MACE-MPA-0 (machine-learned potential) gives body-centered tetragonal indium metal (remark: doubtful: it relaxed to a cell whose proportions differ from the given one's by over 8%) a volume of 27.2 Å³/atom. When it is measured, the volume is 26.02 Å³/atom (diffraction).

PET-OMAD-S (machine-learned potential) predicts that Au$_{5}$AgSi (P4/mmm, no. 123) has a volume of 17.1 Å³/atom.

PET-MAD-S 1.6 (machine-learned potential) predicts that SnSi$_{3}$Ge$_{4}$ (R3m, no. 160) has a volume of 23.1 Å³/atom.

PET-OMAD-S (machine-learned potential) gives IrCu$_{3}$ (Pmmm, no. 47) a volume of 12.2 Å³/atom.

DFT (PBEsol) predicts that Al$_{4}$SnSiSe$_{2}$ (I$\bar{4}$, no. 82) has a volume of 24.9 Å³/atom.

DFT (PBEsol) gives CaZrSi$_{2}$O$_{7}$ (C2, no. 5) a volume of 12.4 Å³/atom. In the lab, it shows a volume of 12.38 Å³/atom (diffraction).

DFT (PBEsol) predicts that CaHfNbIr$_{2}$ (I$\bar{4}$m2, no. 119) has a volume of 20.8 Å³/atom.

DFT-LDA predicts that cubic dimagnesium germanide has a volume of 21.1 Å³/atom.

DFT-LDA predicts that In$_{2}$Ga$_{2}$AsP$_{2}$Sb (P2, no. 3) (under biaxial strain of +2% in the (100) plane) has a volume of 25.3 Å³/atom.

PBE0-1/3 gives Sr$_{2}$SeH$_{2}$ (P$\bar{3}$m1, no. 164) a volume of 22.5 Å³/atom.

MACE-MPA-0 (machine-learned potential) predicts that SrHgO$_{2}$ (P6$_{3}$/mmc, no. 194) has a volume of 21.2 Å³/atom. Experimentally, SrHgO2 (P3221) has a volume of 20.14 Å³/atom (diffraction).

PET-MAD-S 1.6 (machine-learned potential) gives BaAu2GeSe4 (I222) a volume of 28.0 Å³/atom.